Task: estimate the GGA-PBEsol result for W5Mo (P4/mmm).
Answer: ρλ along the c-axis 7.852 10⁻¹⁶ Ω m²

Q: What does r²SCAN give for SrRu₂SiAs (I4mm)?
A: The mean atomic volume is 19 Å3/atom.

Q: What does LDA give for ordered MgSiP₀.₅Sb₀.₅As (C2)?
A: The calculated minimum direct band gap is 0.933 eV.

Q: What does r²SCAN give for RbMgAgTe₂ (I4̄m2) (remark: doubtful)?
A: The m_h* (harmonic average over directions) is 0.897 m0.

Task: estimate the SevenNet-l3i5 (machine-learned potential) result for ordered LaP₀.₈As₀.₂ (Immm).
Answer: bulk modulus B 72 GPa

Task: estimate the r²SCAN+rVV10 result for InSiTe₃ (R3̄).
Answer: CBM effective mass 0.33 m0

Q: What does r²SCAN give for AlN (P4₂/mnm) (under biaxial strain of -2% in the (110) plane)?
A: The strain energy is 13.40 meV/atom and the avg. in-plane stress (+ = tension) is -9.915 GPa.

Task: estimate the r²SCAN+D3(BJ)-ATM result for WSe₂ (P6₃mc).
Answer: enthalpy of formation -0.6 eV atom⁻¹
In the lab, WSe2 (P63/mmc) shows a formation enthalpy of -185.3 kJ/mol (298 K).

Task: estimate the HSE06 result for Ca₃Zr₂TiN₆ (C2/m).
Answer: mean atomic volume 13 Å3/atom

Task: estimate the PET-OMat-S (machine-learned potential) result for Na₂ZnSnSe₃S (Cm).
Answer: enthalpy of formation -0.7 eV atom⁻¹

Q: What does r²SCAN give for MgHfF₆ (Fm3̄m)?
A: The one-third of the trace of the high-frequency dielectric tensor is 1.930, the orientationally averaged refractive index in the long-wavelength limit is 1.389 and the birefringence n_∥ − n_⊥ relative to the optic axis is 0.000.

Q: What does PET-OMat-S (machine-learned potential) give for PdPtAuCu₂ (Cm) (P = 10 GPa) (remark: without LO-TO splitting)?
A: The highest phonon wavenumber at q = 0 (without LO–TO splitting) is 224 cm-1.

Task: estimate the rVV10 result for Mg₂Al₂Te₄Se (P3̄m1) (+1% [11̄00] uniaxial strain, lateral dimensions fixed).
Answer: wavenumber of the lowest-lying optical phonon at the Brillouin zone centre (negative if imaginary) 26.88 cm-1

Q: What does LDA give for ordered In₀.₅Al₀.₅P (P4̄m2) (under biaxial strain of +1% in the (110) plane)?
A: The calculated E_gap is 1.3 eV.
As measured, In0.5Al0.5P (alloy, F-43m) has a smallest direct gap of 2.69 eV (film, 5 K).

Q: What does r²SCAN give for SrV₂O₆ (C2/m)?
A: The mean atomic volume is 13 Å3/atom.
In the lab, SrV2O6 (Pnma) shows a volume of 12.49 Å³/atom (diffraction).

Q: What does r²SCAN give for ordered Ba₀.₅Ca₀.₅Se (P4/mmm)?
A: The mean atomic volume is 32 Å3/atom.

Task: estimate the r²SCAN result for MgGa₂ (Fd3̄m).
Answer: enthalpy of formation 0.0 eV atom⁻¹
Measurements on MgGa2 (phase not stated) find a formation enthalpy of -27.72 kJ/mol (derived from measured fusion and liquid mixing enthalpies, fusion and mixing calorimetry).

Q: What does mBEEF give for Lu₂TeH₄ (R3̄m) (remark: doubtful: the cell isn't fully relaxed)?
A: The m_h* (harmonic average over directions) is 0.130 m0.

Q: What does r²SCAN+D3(BJ) give for Ag₂CdPbS₂Se₂ (Fmm2)?
A: The density of states within about 0.2 eV of the Fermi energy is 0.097 states/eV per atom.

Q: What does WC give for TaNbSi2As2 (P4mm)?
A: The enthalpy of formation is -0.6 eV atom⁻¹.

Q: What does HISS give for Cu3PTe4 (P-43m)?
A: The mean atomic volume is 26 Å3/atom.

Task: estimate the HSE06 result for Co₃Rh (Pm3̄m) (in the Ir₃Rh lattice) (remark: doubtful: the run may have ended in a false, metastable or unconverged electronic or spin state).
Answer: wavenumber of the lowest-lying optical phonon at the Brillouin zone centre (negative if imaginary) 121.4 cm-1

Task: estimate the GGA-PBEsol result for Ba₃SnS₄ (Pmm2).
Answer: CBM effective mass 0.51 m0

Q: What does GGA-PBEsol give for Cs2Mg2PSb (P4mm)?
A: The mean atomic volume is 32 Å3/atom.

Q: What does SevenNet-0 (machine-learned potential) give for MnRu₃Ga₂ (P3̄m1)?
A: The mean atomic volume is 14 Å3/atom.

Q: What does GGA-PBEsol give for ordered RbNa₀.₅Li₀.₅ZnSe₂ (C222) (remark: doubtful)?
A: The m_h* (harmonic average over directions) is 1.121 m0.

Q: What does PBEsol+SOC give for ZrTiNbN₃ (P3m1)?
A: The calculated E_gap is 0.0 eV.

Task: estimate the r²SCAN-L result for PdSi (Cmcm).
Answer: mean atomic volume 16 Å3/atom
As measured, PdSi (Pnma) has a volume of 14.51 Å³/atom (diffraction).

Task: estimate the GGA-PBEsol result for Sr₂PdZn (R3m).
Answer: bulk resistivity × MFP, basal plane 19.58 10⁻¹⁶ Ω m², ρλ along the c-axis 18.70 10⁻¹⁶ Ω m², ν_VRH 0.325, polycrystalline P-wave velocity 2.960 km/s, polycrystalline transverse sound velocity 1.506 km/s and Debye temperature Θ_D from the average sound velocity 158.2 K

Task: estimate the vdW-DF-C09 result for Ni3Pd (I4/mmm).
Answer: density of states within about 0.2 eV of the Fermi energy 1.684 states/eV per atom, ⟨v_F⟩ 2.416 10⁵ m/s, spin polarization near the Fermi level -78.54 % and largest atomic spin magnetic moment 0.684 μ_B

Q: What does optB88-vdW give for BaSrBiI (R3m)?
A: The bulk modulus B is 22 GPa.

Q: What does optB88-vdW give for RhCuAl₂ (Fm3̄m)?
A: The enthalpy of formation is -0.6 eV atom⁻¹.